| formula | space group | system | functional | remark | result | experimental value |
|---|---|---|---|---|---|---|
| Ta2Re2W3 | Cm | - | r2SCAN+SOC | - | D(E) averaged from about 0.4 eV below to about 0.4 eV above EF 0.441 states/eV per atom | - |
| Y5TiN6 | C2/m | P substituting for N (site 1 of 2), 1 in 18 | r2SCAN+D3(BJ) | doubtful: it includes the strain energy of another functional's geometry | substitutional energy 2.4 eV | - |
| copper sulfate | P-42c, tetragonal | (101) slab, 7.9 Å thick film | GGA-PBEsol | doubtful: the run may have ended in a false, metastable or unconverged electronic or spin state | E_vac − EF 7.1 eV | - |
| tricalcium tungstate | R-3, rhombohedral | - | HSE | - | calculated largest energy gap near the Fermi level 4.955 eV; calculated ε(lowest unoccupied) − ε(highest occupied) 4.955 eV | Ca3WO6 (P21/c): band gap = 3.6 eV (powder, diffuse reflectance) |
| SnGe4 | I41/a, tetragonal | (100) slab, 9.2 Å thick hydrogen-passivated film | HSE | - | electron affinity 3.0 eV | - |
| HfZrNbS6 | P312, trigonal | - | rVV10 | - | min. optical phonon freq. at Γ (imag. as negative) 65.17 cm-1 | - |
| Rb2PtBr2I4 | I4/mmm, tetragonal | selenium atom occupying a bromine lattice site (Se_Br), 1 in every 8 substituted | AM05 | - | net magnetic moment of the simulation cell (spin only) 1 Bohr magnetons; largest atomic spin magnetic moment 0.457 Bohr magnetons | - |
| HfZr3N2 | Amm2, orthorhombic | oxygen atom occupying a nitrogen lattice site (O_N) (next to 1 Hf and 5 Zr), 1 in every 8 substituted | HSE | - | D(E) averaged from about 0.4 eV below to about 0.4 eV above EF 0.340 states/eV per atom | - |
| FrAgSnCl4F2 | C2, monoclinic | - | r²SCAN | doubtful: the cell and its end members may not have kept one structure | energy relative to the composition-weighted average of FrAgSnF6 and FrAgSnCl6 in their P312 forms -24.52 meV per atom | - |
| WMo3S2Se6 | Pmm2, orthorhombic | iron atom occupying a molybdenum lattice site (Fe_Mo) (site 2 of 3), 1 in every 6 substituted | LDA | - | net magnetic moment of the simulation cell (spin only) 2 Bohr magnetons; largest atomic spin magnetic moment 1.770 Bohr magnetons | - |
| LaGa3Al | I4mm, tetragonal | neutral interstitial aluminum (Al_i), calculated in a cell of 25 atoms | HSE12s | - | D(E) averaged from about 0.4 eV below to about 0.4 eV above EF 0.375 states/eV per atom | - |
| CsMnCl3 | Pm-3m | neutral Cs vacancy, 40-atom cell | MS0 | doubtful | net magnetic moment of the simulation cell (spin only) 0.001 Bohr magnetons; largest atomic spin magnetic moment 4.398 Bohr magnetons | - |
| Hf2SnSe6 | P-31m, trigonal | free-standing 2D crystal, 2-layer | HSE06+D3 | - | mean nearest-neighbour distance 2.674 angstrom; height difference Δz between the highest and lowest atoms 9.577 angstrom; mean interlayer spacing ⟨d⟩ 6.445 angstrom | - |
| Mg3Cd3S2Se4 | P3m1 | Br substituting for S (next to 4 Mg), 1 in 8 | r²SCAN | - | lattice parameter a 4.257 angstrom; lattice parameter c 20.53 angstrom; mean distance between the dopant and its 4 nearest neighbours 2.798 angstrom; per-atom volume change ΔV/V0 1.814 % | - |
| Si2GeSn | P3m1, trigonal | magnesium atom occupying a tin lattice site (Mg_Sn) (next to 3 Ge and 1 Si), 1 in every 12 substituted | MS1 | - | calculated ε(lowest unoccupied) − ε(highest occupied) 0.000 eV | - |
| Fe2Pt5Ni3 | P4/mmm, tetragonal | iridium atom occupying a platinum lattice site (Ir_Pt) (site 2 of 3), 20% Ir-doped | r²SCAN | - | D(E) averaged from about 0.4 eV below to about 0.4 eV above EF 0.891 states/eV per atom; spin polarisation of the electronic states near the Fermi level -45.40 %; net magnetic moment of the simulation cell (spin only) 11.57 Bohr magnetons; largest atomic spin magnetic moment 3.309 Bohr magnetons | - |